| Formula | Space group | System | Method | Remark | Result | observed |
|---|---|---|---|---|---|---|
| monoclinic Br2Ni5O12Te4 | C2/c | - | r2SCAN+U+rVV10 | - | enthalpy of formation -1.14 eV/atom | - |
| triclinic Ag5Se3 | P-1 | (101)-oriented surface | r2SCAN | - | surface energy γ 0.28 J m⁻² | - |
| tetragonal Cu3MnTi8 | P4/mmm | - | r2SCAN | - | volume 15.5 Å³/atom | - |
| orthorhombic AlLuO3 | Pnma | neutral vacant aluminum site (VAl) | r2SCAN | - | M_tot(with vacancy) − M_tot(pristine) 3 μB | - |
| rhombohedral N4YZr3 | R-3m | - | r2SCAN | - | volume 12.6 Å³/atom | - |
| tetragonal O4PtV | I4_1md | - | HSE06 | - | theoretical smallest direct band-gap energy E_g,dir 2.40 eV; D_calc 8.42 g cm⁻³; energy relative to competing phases 3 meV per atom | - |
| monoclinic RbSbSe2 | C2/c | - | r2SCAN+rVV10 | - | D_calc 4.28 g cm⁻³; energy relative to competing phases 20 meV per atom; E_coh 3.06 eV/atom | - |
| tetragonal Hf2Ni2Pd | P4/mbm | (001)-oriented surface | r2SCAN | on the Hf side of (001) | energy barrier for dissociating gaseous H2O on the surface (r²SCAN) 0.00 eV | - |
| Sr2LaGaO5 | Fmmm | - | r2SCAN | - | net magnetic moment μ 0.00 μB/atom | - |
| YInTe3 | C2/m | (100) surface, slab: large | the study of adsorption in HSE06 (starting from r2SCAN+rVV10's structures) | - | ΔE_ads(CO) at the HSE06 level -0.51 eV | - |
| tetragonal GaNbRh2 | I4/mmm | - | r2SCAN+rVV10 | - | crystal elongation from the Wulff construction 1; flatness of the equilibrium crystal shape 1.01; area-averaged γ of the equilibrium crystal shape (ECS) 2.404 J m⁻²; formation energy of a 5 nm nanoparticle -0.410 eV/atom; equilibrium crystal shape (ECS) sphericity Ψ 0.93 | - |
| K2HoWO4(PO4) | Ibca | - | r2SCAN | - | volume 15.7 Å³/atom | volume = 15.83 Å³/atom (293 K, diffraction) |
| orthorhombic C7GaSi4V20 | Cmm2 | (112)-oriented surface | r2SCAN | - | surface energy γ 2.82 J m⁻² | - |
| hexagonal Hg3Ho | P6_3/mmc | - | r2SCAN | - | D_calc 13.85 g cm⁻³; energy relative to competing phases -45 meV per atom; total DOS at the Fermi energy 0.44 per eV per atom | - |
| alpha-B2O3 | P3_121 | (01-11)-oriented surface | PET-MAD, on structures that it relaxed and DFT didn't | on (01−11), with the saddle 0.21 eV below the gas | activation energy for dissociative chemisorption of H2O(g) (ML potential energies and geometries) 0.00 eV | - |
| tetragonal CeIn6Pd2Sn | I4/mmm | (103)-oriented surface | RPBE | - | E_vac − E_F 3.35 eV | - |